DFT results

GFN1-xTB (tight binding) predicts that Ru (space group Fm-3m) has a polycrystalline longitudinal sound velocity of 5.920 km s⁻¹, a shear sound speed (polycrystalline) of 3.569 km s⁻¹ and a Debye temperature from elastic constants of 487.1 K. Experimentally, Ru (P63/mmc) has a longitudinal speed of sound of 6.534 km/s (298 K), a transverse speed of sound of 3.93 km/s (single crystal, 295 K) and a Debye temperature of 600 K (0 K).